Cs2TiBr5I (No. 107), +1% (110) biaxial strain | r2SCAN | unit-cell edge length a 7.814 angstrom | lattice parameter c 11.00 angstrom | mass per unit volume 4.153 g cm⁻³ | mean distance to the closest neighbouring atom 2.854 angstrom | minimum distance from Cs to its nearest neighbors 3.888 angstrom | longest Cs bond length in the first coordination shell 3.930 angstrom
Ca2HfZrGe2O10 (No. 2) | HSE06 (remark: doubtful: two programs disagree under PBEsol) | unit-cell edge length a 5.601 angstrom | b lattice parameter 5.769 angstrom
Ga3AlN4 (No. 215) | r2SCAN | unit-cell edge length a 4.471 angstrom | mass per unit volume 5.427 g cm⁻³ | mean distance to the closest neighbouring atom 1.914 angstrom | minimum distance from N to its nearest neighbors 1.892 angstrom | longest N bond length in the first coordination shell 1.951 angstrom
Pb3S2Te (P-3m1) | r2SCAN | unit-cell edge length a 4.356 angstrom | lattice parameter c 10.65 angstrom | mass per unit volume 7.715 g cm⁻³ | mean distance to the closest neighbouring atom 3.044 angstrom
RuGe2 (No. 12) | r2SCAN | unit-cell edge length a 9.000 angstrom | b lattice parameter 3.091 angstrom | lattice parameter c 7.681 angstrom | mass per unit volume 8.759 g cm⁻³ | mean distance to the closest neighbouring atom 2.490 angstrom | β (conventional cell) 119.0 °
Ni2AgZn (No. 225), under 16 GPa | r2SCAN | unit-cell edge length a 5.721 angstrom | mass per unit volume 10.31 g cm⁻³ | mean distance to the closest neighbouring atom 2.477 angstrom | ⟨dNN⟩ (Ni site, 8-fold coordination) 2.477 angstrom
chalcopyrite-type CuPN2 | r2SCAN | unit-cell edge length a 4.460 angstrom | lattice parameter c 7.671 angstrom | mass per unit volume 5.333 g cm⁻³ | mean distance to the closest neighbouring atom 1.757 angstrom [observed: a = 4.503, c = 7.616 Å (powder X-ray diffraction)]
AgBO2 (No. 15) | HSE06+D3 | unit-cell edge length a 6.190 angstrom | b lattice parameter 8.387 angstrom | lattice parameter c 4.028 angstrom | mass per unit volume 5.095 g cm⁻³ | mean distance to the closest neighbouring atom 1.646 angstrom | β (conventional cell) 110.0 °
GaAl2NAs2 (No. 44) | r2SCAN | unit-cell edge length a 3.748 angstrom | b lattice parameter 11.24 angstrom | lattice parameter c 5.165 angstrom | mass per unit volume 4.388 g cm⁻³ | mean distance to the closest neighbouring atom 2.103 angstrom | N–neighbour distance averaged over the 2 closest atoms 1.879 angstrom
Cu5In (No. 12), -1.5% (001) biaxial strain | r2SCAN | unit-cell edge length a 4.488 angstrom | b lattice parameter 7.907 angstrom | lattice parameter c 4.553 angstrom | mass per unit volume 9.333 g cm⁻³ | mean distance to the closest neighbouring atom 2.562 angstrom | minimum distance from Cu to its nearest neighbors 2.521 angstrom
rock-salt RbI | r2SCAN | unit-cell edge length a 7.404 angstrom | mass per unit volume 3.475 g cm⁻³ | mean distance to the closest neighbouring atom 3.702 angstrom | minimum distance from Rb to any other atom 3.702 angstrom [observed: a = 7.34 Å (rock-salt, 298 K, powder X-ray diffraction), density 3.55 g/cm³ (NaCl type)]
Sr2CaO3 (P-3m1), -0.5% biaxial strain in the (0001) plane | r2SCAN | unit-cell edge length a 3.551 angstrom | lattice parameter c 8.791 angstrom | mass per unit volume 4.553 g cm⁻³ | mean distance to the closest neighbouring atom 2.505 angstrom | minimum distance from Ca to its nearest neighbors 2.458 angstrom | longest Ca bond length in the first coordination shell 2.458 angstrom
ZrSn2S2Se4 (No. 12), under 0.5 GPa | r2SCAN+D3(BJ) | unit-cell edge length a 13.98 angstrom | b lattice parameter 3.748 angstrom | lattice parameter c 8.772 angstrom | mass per unit volume 5.280 g cm⁻³ | mean distance to the closest neighbouring atom 2.636 angstrom | minimum distance from Zr to its nearest neighbors 2.687 angstrom
AgPN2 (No. 122), under 4 GPa | r2SCAN | unit-cell edge length a 4.836 angstrom | lattice parameter c 7.400 angstrom | mass per unit volume 6.402 g cm⁻³ | mean distance to the closest neighbouring atom 1.820 angstrom | minimum distance from N to its nearest neighbors 1.635 angstrom | longest N bond length in the first coordination shell 1.635 angstrom
Zn2CdHgS3Se (No. 38), +0.75% (100) biaxial strain | HSE06 | unit-cell edge length a 3.994 angstrom | b lattice parameter 8.144 angstrom | lattice parameter c 11.65 angstrom | mass per unit volume 5.423 g cm⁻³ | mean distance to the closest neighbouring atom 2.437 angstrom | minimum distance from Hg to its nearest neighbors 2.575 angstrom
PtS (No. 84) | HSE06 | unit-cell edge length a 6.431 angstrom | lattice parameter c 6.597 angstrom | mass per unit volume 11.06 g cm⁻³ | mean distance to the closest neighbouring atom 2.319 angstrom | minimum distance from S to its nearest neighbors 2.307 angstrom | longest S bond length in the first coordination shell 2.346 angstrom [observed: PtS (cooperite, P42/mmc): density 10.254 g/cm³ (298 K, X-ray diffraction)]
RbMgAgTe2 (No. 119), +0.5% uniaxial deformation along [001] | r2SCAN | unit-cell edge length a 4.546 angstrom | lattice parameter c 15.67 angstrom | mass per unit volume 4.847 g cm⁻³ | mean distance to the closest neighbouring atom 3.065 angstrom | minimum distance from Te to its nearest neighbors 2.860 angstrom | longest Te bond length in the first coordination shell 2.860 angstrom
hexagonal Pd2Ge (P-62m), +2% biaxial strain in the (0001) plane | r2SCAN | unit-cell edge length a 6.816 angstrom | lattice parameter c 3.379 angstrom | mass per unit volume 10.46 g cm⁻³ | mean distance to the closest neighbouring atom 2.554 angstrom | minimum distance from Ge to its nearest neighbors 2.505 angstrom | longest Ge bond length in the first coordination shell 2.702 angstrom [observed: unstrained Pd2Ge (Fe2P type, P-62m): a = 6.712, c = 3.408 Å, density 10.69 g/cm³ (X-ray density)]
FeCo (No. 38) | PBEsol (remark: doubtful) | unit-cell edge length a 3.887 angstrom | b lattice parameter 7.294 angstrom | lattice parameter c 4.215 angstrom | mass per unit volume 9.569 g cm⁻³ | mean distance to the closest neighbouring atom 2.395 angstrom [observed: FeCo (wairauite, Pm-3m): density 8.2 g/cm³]
Ga4NP2As (No. 8), +1.2% (001) biaxial strain | r2SCAN | unit-cell edge length a 12.45 angstrom | b lattice parameter 3.779 angstrom | lattice parameter c 6.418 angstrom | mass per unit volume 4.816 g cm⁻³ | mean distance to the closest neighbouring atom 2.184 angstrom | minimum distance from P to its nearest neighbors 2.304 angstrom
Ge2Sn3 (No. 160), +1.5% (0001) biaxial strain | r2SCAN | unit-cell edge length a 4.470 angstrom | lattice parameter c 53.47 angstrom | mass per unit volume 5.400 g cm⁻³ | mean distance to the closest neighbouring atom 2.668 angstrom | minimum distance from Sn to its nearest neighbors 2.651 angstrom | longest Sn bond length in the first coordination shell 2.856 angstrom
Cd2ZnS3 (No. 186) | HSE06 | unit-cell edge length a 4.047 angstrom | lattice parameter c 19.98 angstrom | mass per unit volume 4.529 g cm⁻³ | mean distance to the closest neighbouring atom 2.447 angstrom
Mg2LaAg (No. 216) | PBEsol | unit-cell edge length a 7.229 angstrom | mass per unit volume 5.193 g cm⁻³ | mean distance to the closest neighbouring atom 3.130 angstrom
Ti3MoGe2 (No. 10) | r2SCAN | unit-cell edge length a 4.218 angstrom | b lattice parameter 3.498 angstrom | lattice parameter c 6.639 angstrom | mass per unit volume 6.878 g cm⁻³ | mean distance to the closest neighbouring atom 2.680 angstrom | Mo–neighbour distance averaged over the 12 closest atoms 2.802 angstrom
CdZnSeTe (No. 24), under 6 GPa | HSE06 | unit-cell edge length a 5.971 angstrom | b lattice parameter 5.985 angstrom | lattice parameter c 11.71 angstrom | mass per unit volume 6.101 g cm⁻³ | mean distance to the closest neighbouring atom 2.499 angstrom | minimum distance from Cd to its nearest neighbors 2.608 angstrom
Ti5Si (No. 155) | PBEsol | unit-cell edge length a 4.979 angstrom | lattice parameter c 13.20 angstrom | mass per unit volume 4.701 g cm⁻³ | mean distance to the closest neighbouring atom 2.705 angstrom
B4P3Sb (No. 156) | r2SCAN | unit-cell edge length a 3.321 angstrom | lattice parameter c 11.05 angstrom | mass per unit volume 4.055 g cm⁻³ | mean distance to the closest neighbouring atom 1.997 angstrom | minimum distance from Sb to its nearest neighbors 2.130 angstrom | longest Sb bond length in the first coordination shell 2.289 angstrom
Ti4CN3 (No. 65) | r2SCAN | unit-cell edge length a 6.019 angstrom | b lattice parameter 8.521 angstrom | lattice parameter c 3.005 angstrom | mass per unit volume 5.290 g cm⁻³ | mean distance to the closest neighbouring atom 2.118 angstrom
NaLuBi2O6 (No. 146) | r2SCAN | unit-cell edge length a 5.719 angstrom | lattice parameter c 15.52 angstrom | mass per unit volume 8.066 g cm⁻³ | mean distance to the closest neighbouring atom 2.177 angstrom
Pd8Te (No. 139), -2% uniaxial deformation along [001] | r2SCAN | unit-cell edge length a 8.393 angstrom | lattice parameter c 3.971 angstrom | mass per unit volume 11.62 g cm⁻³ | mean distance to the closest neighbouring atom 2.777 angstrom | minimum distance from Pd to its nearest neighbors 2.770 angstrom | longest Pd bond length in the first coordination shell 2.827 angstrom
In4P3As (No. 156), +1.6% uniaxial deformation along [0001] | HSE06 | unit-cell edge length a 4.188 angstrom | lattice parameter c 14.01 angstrom | mass per unit volume 4.893 g cm⁻³ | mean distance to the closest neighbouring atom 2.576 angstrom | minimum distance from P to its nearest neighbors 2.569 angstrom | longest P bond length in the first coordination shell 2.585 angstrom
LiC2O2 (No. 12) | HSE06 | unit-cell edge length a 7.316 angstrom | b lattice parameter 9.505 angstrom | lattice parameter c 3.349 angstrom | mass per unit volume 1.855 g cm⁻³ | mean distance to the closest neighbouring atom 1.386 angstrom | β (conventional cell) 104.5 ° [observed: a = 7.107, b = 9.563, c = 3.297 Å (295 K, X-ray powder diffraction, on the paper's own axes)]